Task: estimate the DFT-HSE06 result for the (100) surface of CsAlTe2 [I4/mcm] (4.5 Å film).
Answer: surface energy per unit area 0.16 J/m²

Q: What does DFT-r2SCAN give for Bi2SSeTe [C2/m, #12]?
A: The average electron effective mass is 0.14 m0.

Q: What does DFT-PBEsol give for a neutral Ru-on-Ta antisite in TaRuPtPd [Pmmm] (32-atom cell)?
A: The density of states within about 0.4 eV of the Fermi energy is 0.800 states/eV per atom.

Q: What does DFT-HSE06 give for Au18Pd13Pt2 [P1, #1] (intermediate pair)?
A: The density of states within about 0.4 eV of the Fermi energy is 0.409 states/eV per atom.

Task: estimate the PET-OMat-S (machine-learned potential) result for ordered PdAl0.875Ga0.125 [Cmmm, #65] (intermediate pair).
Answer: defect–defect interaction energy (negative if attractive) -0.002 eV

Task: estimate the DFT-HSE06 result for Ag2AuSn2 [I4mm, #107].
Answer: calculated VBM–CBM gap 0.00 eV

Task: estimate the DFT-r2SCAN result for a neutral Y vacancy in Y2AgGa9 [P4/mmm] (24-atom cell).
Answer: density of states within about 0.4 eV of the Fermi energy 0.345 states/eV per atom

Task: estimate the DFT-PBEsol result for lead replacing aluminum (PbAl) (14-fold site) in Al8Cr4La [C2/m, #12] (substitution level 1/16).
Answer: lattice parameter a 10.38 Å, lattice parameter b 9.017 Å, lattice constant c 5.032 Å, ⟨d⟩ from the doped site to its 14 NNs 2.995 Å and ΔV_atom/V_atom 2.317 %

Task: estimate the BEEF-vdW result for SeTi3 (100) [I-4, #82] (10.1 Å thick).
Answer: density of states within about 0.2 eV of the Fermi energy 1.176 states/eV per atom

Q: What does DFT-HSE06 give for the neutral lithium interstitial (Li_i) in ordered Sc0.5In0.5N [C2/c, #15] (32-atom supercell)?
A: The calculated widest band gap in the vicinity of the Fermi level is 2.643 eV and the calculated energy of the lowest unoccupied state relative to the highest occupied state is 0.000 eV.

Q: What does r2SCAN+SOC give for La3Pd12Sc [P4/mmm, #123]?
A: The density of states within about 0.4 eV of the Fermi energy is 0.355 states/eV per atom.

Q: What does DFT-PBEsol give for the (100) surface of RuIr2Cu2Al4 [I-4m2] (8.1 Å film)?
A: The workfunction is 4.34 eV.

Q: What does DFT-r2SCAN give for MgPbS3Sn (11-20) [P3m1, #156] (5.9 Å thick)?
A: The electron affinity χ is 3.90 eV.

Q: What does SevenNet-l3i5 (machine-learned potential) give for Br substituting for Se in Cs2Pt3Se4 [Fmmm] (1 in 16)?
A: The substitutional energy is 0.45 eV.

Q: What does DFT-r2SCAN give for NaCl-type GaTe?
A: The volume is 25.2 A^3/atom.
In the lab, GaTe (C2/m) shows a volume of 29.94 Å³/atom (diffraction).

Q: What does MEAM (force field) give for the (100) surface of Co3Pd [I4/mmm] (5.4 Å film)?
A: The surface energy per unit area is 2.30 J/m².

Task: estimate the PBEsol+DMFT result for CoPdTi2 (110) [P4/mmm, #123] (4.0 Å thick).
Answer: largest long-lived d-shell local moment in the paramagnetic state 0.272 Bohr magnetons, largest unscreened (instantaneous) d-shell local moment 1.671 Bohr magnetons and quasiparticle mass enhancement factor m*/m_b 1.267

Q: What does DFT-HSE06 give for the (100) surface of Cd4ZnS5 [Imm2] (8.1 Å film)?
A: The calculated VBM–CBM gap is 2.80 eV.

Task: estimate the rMS-RPBEl result for Cu substituting for Pd (site 4 of 4) in TaPd3 [P21/m] (1 in 24) (remark: doubtful: it includes the strain energy of another functional's geometry).
Answer: substitutional energy 0.75 eV

Q: What does DFT-PBEsol give for ordered CoGa0.75Al0.25 (110) [P4/mmm, #123] (4.0 Å thick)?
A: The average nearest-neighbor distance ⟨d_NN⟩ is 2.468 Å, the slab thickness between the outermost nuclei is 2.540 Å and the min. internuclear distance is 2.444 Å.

Q: What does DFT-r2SCAN give for Hf4RuRh3 [I4/mmm]?
A: The volume is 17.1 A^3/atom.

Task: estimate the MS0 result for a neutral gold-site vacancy (VAu) in AuLa2Sb4 [P-4m2, #115] (28-atom supercell).
Answer: density of states within about 0.4 eV of the Fermi energy 0.435 states/eV per atom

Task: estimate the PBEsol+DMFT result for LaNbOP (100) [P4/nmm, #129] (8.0 Å thick).
Answer: largest long-lived d-shell local moment in the paramagnetic state 0.393 Bohr magnetons, largest unscreened (instantaneous) d-shell local moment 1.752 Bohr magnetons and quasiparticle mass enhancement factor m*/m_b 1.264

Task: estimate the DFT-HSE06 result for Ga3NPSb (010) [Cm, #8] (7.5 Å thick).
Answer: electron affinity χ 3.48 eV